Computed values

WS2 (P63/mmc), +3% biaxial strain in the (0001) plane by GFN1-xTB (tight binding) => volume 17.9 Å³/atom; vs measured: unstrained WS2 (P63/mmc): volume 17.68 Å³/atom (diffraction)
ordered Sn0.375Si0.625 (Pm), on the lattice of Ge3Si5 by PBE => calculated band gap 0.00 eV
MgMn3V4O12 (Im-3) by PBE => density 4.791 g/cm³, mean distance to the nearest neighbour 1.996 Å, lattice constant a 7.401 Å, mean distance from the Mg site to its 12 nearest neighbours 2.613 Å
PtCdPb (P-43m) by PBE => volume 24.4 Å³/atom
AuC6 (P6/mmm) by PBEsol => density of states within about 0.2 eV of the Fermi level 0.191 states/eV per atom, elastic constant C11 642.0 GPa, elastic constant C12 120.6 GPa, elastic constant C13 23.13 GPa, elastic constant C33 17.92 GPa, elastic constant C44 -5.33 GPa
KH2PO3S (Cm), -0.5% biaxial strain in the (010) plane by LDA => mean electron effective mass 0.44 m_e
Li4CaSe2I2 (P4/mmm), on the lattice of Li4SrSe2I2 by PBEsol => lowest optical phonon at the zone centre (negative if imaginary) 35.21 cm⁻¹, mean electronic relative permittivity 4.104, long-wavelength refractive index (mean over directions) 2.026, birefringence (extraordinary less ordinary index) 0.047
NaLaBiI (P4/mmm) by PBE+D3 => formation energy -1.23 eV/atom
SrCo2 (Fd-3m) by r²SCAN => net magnetic moment 0.92 μB/atom
In2GaAlN4 (Pm) by PBE => lattice constant a 5.470 Å, lattice constant b 3.350 Å, lattice constant c 5.867 Å, density 5.905 g/cm³, mean distance to the nearest neighbour 1.991 Å, β of the conventional cell 90.08 °
BO2N (Pmm2) by PBE (remark: doubtful) => calculated band gap 0.44 eV
Fe6CuSn4 (R-3m) by PBE => density of states within about 0.4 eV of the Fermi level 0.623 states/eV per atom, spin polarisation near the Fermi level -25.19 %, largest spin moment on one atom 2.109 μB
GeSi2O6 (C2), -1.5% biaxial strain in the (001) plane by rigid-ion Morse (force field) => volume 13.4 Å³/atom
AuZn2Sn2 (Ccc2), +0.75% uniaxial strain along [010] by PBE => longest distance from Au to its first shell of neighbours 2.887 Å, mean transverse strain -0.284 %
TiNbGe4 (F222) by r²SCAN => density of states within about 0.2 eV of the Fermi level 0.326 states/eV per atom
wurtzite InSb by PET-MAD-S 1.6+D3(BJ) (machine-learned potential) => bulk modulus 45 GPa; vs measured: InSb (zincblende, F-43m): bulk modulus 47.4 GPa
HfSSe (P3m1) by PBEsol (remark: doubtful: it includes the strain energy of another functional's geometry) => formation energy -1.53 eV/atom
LaIr3 (R-3m) by PBEsol (remark: doubtful: the average over energy may be far from the value at the Fermi level itself, and can even change the other way) => density of states within about 0.4 eV of the Fermi level 0.870 states/eV per atom
Ta4Nb4SiCN4 (C222), -4.5% biaxial strain in the (001) plane by PBE => density of states within about 0.4 eV of the Fermi level 0.390 states/eV per atom
4H-Ge by vdW-DF-cx => shear modulus (Hill average) 39.07 GPa, Young's modulus (Hill average) 97.40 GPa, elastic constant C11 118.2 GPa, elastic constant C12 38.01 GPa, elastic constant C13 30.70 GPa, elastic constant C33 141.6 GPa; vs measured: Ge (Fd-3m): shear modulus 54.5 GPa (isotropic aggregate from single-crystal elastic constants), Young's modulus 138 GPa
YTaO4 (P-4m2), at 12 GPa by PBE0@PBE => calculated smallest direct gap 5.487 eV; vs measured: YTaO4 (C2/c) at ambient pressure: band gap 5.0 eV (transmittance)
Mg2SnGeO6 (R3), +1% biaxial strain in the (11-20) plane by PBE => volume 10.8 Å³/atom
HfTi2TaSi8 (Pm) by SCAN => calculated band gap 0.00 eV
In2B5AlN8 (P3m1) by PET-MAD-S 1.6 (machine-learned potential) => bulk modulus 240 GPa
Fe2Co5Pd3 (P3m1) by SevenNet-0 (machine-learned potential) => volume 12.8 Å³/atom
Pt3Cd3Sn2 (Pm), -3% biaxial strain in the (001) plane, other dimensions held by PBEsol => mean distance to the nearest neighbour 2.670 Å, shortest distance from Pt to its first shell of neighbours 2.601 Å, longest distance from Pt to its first shell of neighbours 3.445 Å
K2Te (Fm-3m) by r²SCAN => calculated smallest direct gap 2.641 eV
YScInN3 (P3m1), -3% biaxial strain in the (0001) plane by PBE => energy relative to the unstrained cell 30.43 meV/atom, mean in-plane stress, positive in tension -13.02 GPa
ordered Mg2Hf0.5Ti0.5Se4 (P222_1) by r²SCAN => calculated smallest direct gap 0.992 eV
VPtS4 (P2/m) by rev-vdW-DF2 => calculated band gap 0.00 eV
TiYO3 (P3m1), at 20 GPa by LDA => density of states within about 0.2 eV of the Fermi level 0.531 states/eV per atom, spin polarisation near the Fermi level 51.57 %, largest spin moment on one atom 0.461 μB; vs measured: TiYO3 (Pnma) at ambient pressure: ordered moment 0.77 μB (powder, for Ti, low temperature, neutron diffraction)
NbW3S8 (P-6m2), +1% uniaxial strain along [0001] by PBE+D3(BJ) => volume 17.8 Å³/atom